{"formula": "CuK5Sb2", "sg": "R-3m", "xc": "DFT (LDA)", "calculated band gap Eg [eV]": 0.96}
{"formula": "AlIn2N3", "sg": "I-4m2", "xc": "DFT (PBE)", "mean atomic volume [Å³ per atom]": 14.1}
{"formula": "CdHgTe4Zn2", "sg": "I-4", "case": "+1.5% uniaxial strain parallel to [110]", "xc": "DFT (PBEsol)", "strain energy [meV per atom]": 1.045, "uniaxial stress σ (positive in tension) [GPa]": 0.757}
{"formula": "BiSe4Ta", "sg": "I41/a", "xc": "HSE03", "calculated min. direct gap [eV]": 0.883}
{"formula": "Li2NbO6Ta", "sg": "R3", "xc": "HSE06@PBE", "calculated band gap Eg [eV]": 5.54}
{"formula": "NiPTm", "sg": "F-43m", "xc": "WC", "remark": "doubtful: the run may have ended in a false, metastable or unconverged electronic or spin state", "net magnetic moment μ [μB per atom]": 0.62}
{"formula": "O4TaTi", "sg": "I-4m2", "case": "+1.5% uniaxial strain parallel to [100]", "xc": "DFT (PBE)", "mean atomic volume [Å³ per atom]": 12.7}
{"formula": "O4TiV", "sg": "Pmc21", "xc": "DFT (r2SCAN)", "remark": "doubtful: it includes the strain energy of another functional's geometry", "heat of formation [eV/atom]": -2.91}
{"formula": "AlGaN2", "sg": "P3m1", "xc": "PET-OMAD-S (machine-learned potential)", "heat of formation [eV/atom]": -1.05}
{"formula": "PdNi3", "sg": "C2/m", "xc": "MEAM (force field)", "lowest Γ-point phonon frequency excluding acoustic modes (imaginary reported as negative) [cm⁻¹]": 132.1}
{"formula": "antarcticite (CaCl2H12O6)", "xc": "SevenNet-l3i5 (machine-learned potential)", "mean atomic volume [Å³ per atom]": 10.4, "measured": "volume 10.12 Å³/atom (diffraction)"}
{"formula": "Be3HgS2Se2", "sg": "Pmm2", "xc": "PET-MAD-S 1.6+D3(BJ) (machine-learned potential)", "G_VRH [GPa]": 39.38, "Hill Young's modulus EH [GPa]": 101.2, "Poisson's ratio (Voigt–Reuss–Hill average)": 0.285, "isotropic aggregate VP [km s⁻¹]": 5.025, "shear sound speed (polycrystalline) [km s⁻¹]": 2.757, "Debye temperature derived from elastic moduli [K]": 349.1}
{"formula": "Al3GaO6", "sg": "Cm", "case": "ε_biax = +1.5% in the (001) plane", "xc": "HSE06@PBE", "calculated min. direct gap [eV]": 5.662, "measured": "Al3GaO6 (alloy, R-3c): band gap 7.88 eV (film, XPS energy-loss onset)"}
{"formula": "Ag2Cd", "sg": "Immm", "case": "ε_biax = +2.4% in the (001) plane", "xc": "PET-OMat-S (machine-learned potential)", "mean atomic volume [Å³ per atom]": 19.3}
{"formula": "Al2B2N3Sb", "sg": "P3m1", "case": "P = 10 GPa", "xc": "DFT (PBEsol)", "change in cell volume [%]": -5.407}
{"formula": "Ti3Ta3Al2C4", "sg": "P-3m1", "xc": "PET-MAD-S 1.6 (machine-learned potential)", "G_VRH [GPa]": 124.6, "Hill Young's modulus EH [GPa]": 296.9, "stiffness matrix element C11 [GPa]": 315.4, "stiffness matrix element C12 [GPa]": 77.95, "stiffness matrix element C13 [GPa]": 92.06, "stiffness matrix element C33 [GPa]": 289.4}
{"formula": "Co2GeNi2Si3", "sg": "Pm", "xc": "PW91", "DOS near EF (about ±0.2 eV) [states/eV per atom]": 0.369}
{"formula": "NbNiAl2", "sg": "I-4m2", "case": "+1.5% biaxial strain in the (001) plane", "xc": "MACE-MPA-0 (machine-learned potential)", "strain energy [meV per atom]": 4.884, "mean in-plane stress σ∥ (positive = tensile) [GPa]": 3.377}
{"formula": "AlInSb2", "sg": "R3m", "xc": "DFT (r2SCAN)", "calculated min. direct gap [eV]": 0.843}
{"formula": "GeSi4C5", "sg": "R3m", "xc": "GFN1-xTB (tight binding)", "lowest Γ-point phonon frequency excluding acoustic modes (imaginary reported as negative) [cm⁻¹]": 118.7}
{"formula": "C4Hf3V3", "sg": "P3m1", "xc": "DFT (r2SCAN)", "mean atomic volume [Å³ per atom]": 12.8}
{"formula": "Se6SnTaTi", "sg": "P3m1", "case": "P = 4 GPa", "xc": "DFT (LDA)", "DOS near EF (about ±0.2 eV) [states/eV per atom]": 0.355}
{"formula": "GaInSeTe", "sg": "P63mc", "xc": "PBE+D3", "calculated min. direct gap [eV]": 0.232}
{"formula": "H4V2Zr", "sg": "I41/a", "case": "ε_biax = +1.2% in the (110) plane", "xc": "DFT (PBE)", "cell length c [angstrom]": 7.984, "ρ_calc [g/cm³]": 5.508, "average nearest-neighbor distance [angstrom]": 1.844, "min. H–1NN distance [angstrom]": 1.805, "first-shell H bond distance (max.) [angstrom]": 2.146, "relative change in the (110) interplanar spacing [%]": -1.069}
{"formula": "N3NbTa2", "sg": "P3", "xc": "DFT (PBEsol)", "DOS near EF (about ±0.4 eV) [states/eV per atom]": 0.116}
{"formula": "CGeSn2", "sg": "Pmm2", "case": "P = 4.5 GPa", "xc": "DFT (PBEsol)", "mean atomic volume [Å³ per atom]": 20.0}
{"formula": "V2S3Se", "sg": "P-6m2", "case": "P-6m2 order with 15% unlike pairs", "xc": "DFT (LDA)", "remark": "doubtful: it includes the strain energy of another functional's geometry", "heat of formation [eV/atom]": -1.05}
{"formula": "Ti4HCl", "sg": "P2/m", "xc": "DFT (PBE)", "mean first-shell distance at the Ti site [angstrom]": 2.684}
{"formula": "trigonal Te", "sg": "P3121", "case": "+1.2% uniaxial strain along [1-100]", "xc": "DFT (PBEsol)", "a [angstrom]": 4.333, "cell length c [angstrom]": 5.928, "ρ_calc [g/cm³]": 6.643, "average nearest-neighbor distance [angstrom]": 2.900, "min. Te–1NN distance [angstrom]": 2.899, "first-shell Te bond distance (max.) [angstrom]": 2.902, "measured": "unstrained Te (hexagonal-rhombohedral, metallic, P3121): density 6.24 g/cm³; unstrained Te (trigonal, P3121): a = 4.46, c = 5.95 Å"}
{"formula": "W2Mo2Se3Te5", "sg": "P3m1", "case": "-2% uniaxial strain along [0001]", "xc": "GLLB-SC", "remark": "doubtful", "hole conductivity effective mass (directional harmonic mean) [mₑ]": 0.693}
{"formula": "PtS4Sn", "sg": "P-3m1", "case": "+2.25% biaxial (0001) strain at constant perpendicular cell length", "xc": "GW (G0W0 from PBE)", "calculated min. direct gap [eV]": 1.814}
{"formula": "Pt", "sg": "Fm-3m", "xc": "rev-vdW-DF2", "calculated band gap Eg [eV]": 0.00, "measured": "band gap 0 eV (a metal, no gap)"}